DFT results

Task: estimate the r²SCAN result for Nb6As5P (space group P-62m, No. 189) (on the lattice of Mo6As5P).
Answer: average distance from each atom to its closest neighbor 2.516 Å and average nearest-neighbor distance at the 6-coordinate Nb site 2.534 Å

Task: estimate the PBEsol result for LaYO3 (space group R-3).
Answer: E_f -3.55 eV/atom

Task: estimate the PET-OMAD-S+D3(BJ) (machine-learned potential) result for Na4HgSb2 (space group R-3m).
Answer: G_VRH 8.80 GPa, Hill-averaged Young's modulus 22.93 GPa, elastic modulus C11 36.76 GPa, elastic modulus C12 10.10 GPa, elastic modulus C13 8.50 GPa and elastic modulus C33 47.34 GPa

Q: What does r²SCAN give for TiRb2Cl2Br4 (space group C2/m, No. 12)?
A: The static dielectric constant is 9.7.

Q: What does r²SCAN give for Cs2CdCl3I (space group I4mm) (on the lattice of Cs2PbCl3I)?
A: The mean high-frequency relative permittivity is 2.663, the static refractive index n(0) averaged over directions is 1.632 and the double refraction (ne − no) is -0.023.

Q: What does BLYP give for AlIrZrMg (space group F-43m, No. 216)?
A: The V/N is 17.5 Å³/atom.

Task: estimate the PBEsol result for PdLiCsO2 (space group C2/m, No. 12).
Answer: CBM effective mass 0.61 m_e

Task: estimate the PBEsol result for Ag3PS4 (silver orthothiophosphate) (space group P-43m, No. 215) (+0.5% biaxial strain in the (111) plane).
Answer: V/N 21.0 Å³/atom
When unstrained Ag3PS4 (Pmn21) is measured, the volume is 21.32 Å³/atom (diffraction).

Task: estimate the r2SCAN+rVV10 result for Co3V2 (space group I4/mmm, No. 139).
Answer: electronic DOS in a window of about ±0.2 eV centered on the Fermi energy 0.832 states/eV per atom, spin polarization P close to the Fermi level -7.22 % and largest on-site spin moment 1.582 μ_B

Q: What does r²SCAN give for SnLiAs (space group R-3m, No. 166)?
A: The E_f is -0.44 eV/atom.

Task: estimate the PET-MAD-S 1.6 (machine-learned potential) result for RhRuBa2Si2 (space group P-4m2, No. 115).
Answer: V/N 25.7 Å³/atom

Task: estimate the MACE-MPA-0 (machine-learned potential) result for PbGaIO6 (space group P312, No. 149).
Answer: G_VRH 40.72 GPa, Hill-averaged Young's modulus 104.9 GPa, elastic modulus C11 180.3 GPa, elastic modulus C12 85.69 GPa, elastic modulus C13 40.88 GPa and elastic modulus C33 99.11 GPa

Q: What does LDA give for Cu2BeBr4 (space group I-42m, No. 121)?
A: The E_f is -0.82 eV/atom.

Q: What does HSE06 give for AlPb2Ir3 (space group P4/mmm, No. 123)?
A: The calculated VBM–CBM gap is 0.00 eV.

Task: estimate the LAK result for LuCaS2 (space group P4/mmm, No. 123).
Answer: V/N 21.2 Å³/atom

Task: estimate the LDA result for Cs2SeN2 (space group R-3m, No. 166).
Answer: K0 20 GPa